Computed values

* HgAu₂Se₂ [Cmce]: r²SCAN mean atomic volume 27.5 Å³ per atom
* Rb₂MnSe₄ [I4̄2d]: r²SCAN mean atomic volume 33.9 Å³ per atom
* NaH2IO5 [P-1]: r²SCAN+rVV10 mean atomic volume 10.8 Å³ per atom
* vanadium dioxide (VO₂) [P4₂/nmc]: GGA-PBE mean atomic volume 14.3 Å³ per atom [experiment: VO2 (P21/c): volume 9.84 Å³/atom (diffraction)]